According to DFT (PBE), CdNiO2 (R-3m) has a computed band gap of 0.0 eV.

At the DFT (PBE) level, Mo2NbY (P2/m) shows a formation energy of 0.3 eV/atom.

According to WC, F6NaTlZn2 (Pmm2) (remark: doubtful) has a hole mass (harmonic mean over directions) of 1.508 m_e.

At the r2SCAN meta-GGA level, Ca3O4Zn (R-3m) shows a density of 4.070 g/cm³, a mean distance to the nearest neighbour of 2.319 Å, a lattice constant a of 3.321 Å, a lattice constant c of 31.99 Å and a shortest distance from Zn to another atom of 2.235 Å.

At the DFT-LDA level, ilmenite-type LiNbO3 (R-3) shows a formation energy of -2.9 eV/atom. As measured, LiNbO3 (R3c) has a formation enthalpy of -1338 kJ/mol, or -2.774 eV/atom.

At the Tersoff (force field) level, CSi7 (P-43m) (+1.6% biaxial strain in the (111) plane) shows an energy relative to the unstrained cell of 6.647 meV/atom and a mean in-plane stress, positive in tension of 3.838 GPa.

At the PET-OMAD-S (machine-learned potential) level, AuZn2 (I4/mmm) shows a volume of 15 Å³/atom.

At the CHGNet 0.3.0+D3(BJ) (machine-learned potential) level, AsF6Li (R-3) (+2% biaxial strain in the (10-10) plane) shows a volume of 12 Å³/atom.

According to DFT (PBEsol), HfO6Pb2Ti (P4mm) (+1.6% biaxial strain in the (110) plane, other dimensions held) has a hole mass (harmonic mean over directions) of 0.543 m_e, an energy relative to the unstrained cell of 5.219 meV/atom and a mean in-plane stress, positive in tension of 4.135 GPa.

According to SevenNet-0 (machine-learned potential), AlSb (Pmmn) (+1.6% biaxial strain in the (100) plane, other dimensions held) (remark: doubtful) has an energy relative to the unstrained cell of 4.230 meV/atom and a mean in-plane stress, positive in tension of 1.811 GPa.

At the PET-OMat-S (machine-learned potential) level, MgTi2O4 (Fd-3m) (-0.8% biaxial strain in the (001) plane) shows a volume of 11 Å³/atom.

At the DFT (PBEsol) level, Cd2Mg2O3S (P4/mmm) shows a volume of 13 Å³/atom.

According to DFT (PBEsol), a two-dimensional (2D) nanosheet of S2Sn has a computed band gap of 1.5 eV.

According to DFT (PBEsol), CuPt-ordered As2GaIn (+1.2% biaxial strain in the (0001) plane) has a lattice constant a of 4.205 Å, a lattice constant c of 20.30 Å, a density of 5.360 g/cm³, a mean distance to the nearest neighbour of 2.510 Å, a shortest distance from Ga to its first shell of neighbours of 2.449 Å and a longest distance from Ga to its first shell of neighbours of 2.537 Å.

According to PET-OMat-S (machine-learned potential), LaRbS2 (R-3m) (+2% biaxial strain in the (0001) plane) has an energy relative to the unstrained cell of 6.164 meV/atom and a mean in-plane stress, positive in tension of 1.560 GPa.

According to DFT-LDA, Al2As3Ga4P3 (P-4m2) has a hole mass (harmonic mean over directions) of 0.187 m_e.

At the SCAN level, cubic Na3Sb shows a volume of 26 Å³/atom. When Na3Sb (P63/mmc) is measured, the volume is 29.48 Å³/atom (diffraction).

At the DFT (PBE) level, Co6NbW (P-6m2) (no spin) shows a volume of 12 Å³/atom.

According to PET-OMAD-S+D3(BJ) (machine-learned potential), CaMg2Sb2 (P-3m1) (+1.5% biaxial strain in the (0001) plane) has an energy relative to the unstrained cell of 3.659 meV/atom and a mean in-plane stress, positive in tension of 1.441 GPa.

According to DFT (PBE), GePt2Si (P21) (on the lattice of Co2GeSi) has a computed band gap of 0.0 eV.

At the r2SCAN meta-GGA level, MoReS4 (Pm) (+0.5% uniaxial strain along [100]) shows a computed band gap of 0.0 eV.

According to PBE+U, B2CdCr2O7 (Pmn21) has a largest spin moment on one atom of 2.960 μB.

At the GLLB-SC level, Ga3InSe4 (Cm) (+1.6% biaxial strain in the (100) plane, other dimensions held) shows a hole mass (harmonic mean over directions) of 0.275 m_e.

According to DFT (PBEsol), O2Si (Pna21) (+2.4% uniaxial strain along [010]) has a lattice constant a of 5.116 Å, a lattice constant b of 7.238 Å, a lattice constant c of 5.066 Å, a density of 2.128 g/cm³, a mean distance to the nearest neighbour of 1.619 Å and a shortest distance from O to its first shell of neighbours of 1.619 Å. Measurements on unstrained O2Si (amorphous, fused quartz) find a density of 2200 kg/m³ (298 K).

At the HSE06@PBE level, Mg3O4Zn (Cmmm) (+1% uniaxial strain along [100]) shows a computed smallest direct gap of 5.003 eV.

According to MACE-MPA-0 (machine-learned potential), BaCa2PbSe (P4/mmm) (remark: without LO-TO splitting) has a highest zone-center phonon frequency of 214 cm-1.

At the r2SCAN meta-GGA level, Na2Li2OSe (R3m) shows a computed band gap of 2.3 eV.

According to rVV10, PtSe4Sn (P-3m1) (+0.75% biaxial strain in the (0001) plane) has a strain normal to the (0001) plane of -1.241 %.

According to DFT (PBEsol), CaO6Ru2Sr (Amm2) (-0.8% uniaxial strain along [001]) has a longest distance from O to its first shell of neighbours of 2.026 Å and a mean transverse strain of 0.213 %.

At the DFT (PBEsol) level, Gd2O2Se (P-3m1) shows a lattice constant a of 3.852 Å, a lattice constant c of 6.814 Å, a density of 8.071 g/cm³, a mean distance to the nearest neighbour of 2.428 Å, a shortest distance from O to its first shell of neighbours of 2.292 Å and a longest distance from O to its first shell of neighbours of 2.298 Å. Measurements on it find a = 3.891, c = 6.883 Å (single crystal, single-crystal diffraction).

At the MACE-MPA-0 (machine-learned potential) level, Al12Mo2NbTa (Pmmm) (remark: without LO-TO splitting) shows a highest zone-center phonon frequency of 371 cm-1.

According to DFT (PBEsol), Pt7PdGeSi7 (Pm) (+1% biaxial strain in the (001) plane) has a volume of 15 Å³/atom.